We ran GGA-PBEsol on 2H-SiC (space group P63mc) (started as wurtzite) (remark: doubtful: it includes the strain energy of another functional's geometry) and found that its formation enthalpy is -0.27 eV per atom. In the lab, SiC (β, F-43m) shows a formation enthalpy of -65.27 kJ/mol (298.15 K). When SnPbAs2 (space group R3m) is calculated with SevenNet-l3i5 (machine-learned potential) (remark: doubtful: it includes the strain energy of another functional's geometry), the formation enthalpy is -0.04 eV per atom. We ran DFT-LDA on zinc phosphide (space group Pn-3m) and found that its formation enthalpy is 0.06 eV per atom. Measurements on Zn3P2 (P42/nmc) find a formation enthalpy of -38 kcal/mol (298 K). When VWN2 (space group P63/mmc) is calculated with PET-OMat-S (machine-learned potential), the formation enthalpy is -0.76 eV per atom. We ran PBE+U on CrGe9O20 (space group C2/m) and found that its formation enthalpy is -2.06 eV per atom. When MoMg2N2I (space group P-6m2) is calculated with GGA-PBEsol, the formation enthalpy is -0.42 eV per atom. When gallium(II) sulfide (space group P6_3mc) is calculated with PET-OMAD-S (machine-learned potential) (remark: doubtful: it includes the strain energy of another functional's geometry), the formation enthalpy is -0.66 eV per atom. As measured, GaS (P63/mmc) has a formation enthalpy of -210 kJ/mol (298 K, thermochemical tables). When BaCaH4 (space group Pmn21) is calculated with GGA-PBE, the formation enthalpy is -0.47 eV per atom. When ZnHgCd3S5 (space group Cm) is calculated with GGA-PBEsol, the formation enthalpy is -0.58 eV per atom. We ran r2SCAN+D3(BJ) on In8Te3Se3S2 (space group Pm) (remark: doubtful: it includes the strain energy of another functional's geometry) and found that its formation enthalpy is -0.59 eV per atom. We ran DFT-LDA on B4NPAs2 (space group R3m) (remark: doubtful: it includes the strain energy of another functional's geometry) and found that its formation enthalpy is -0.09 eV per atom. We ran MACE-MPA-0 (machine-learned potential) on Hg2AsBr (space group P3m1) and found that its formation enthalpy is -0.18 eV per atom.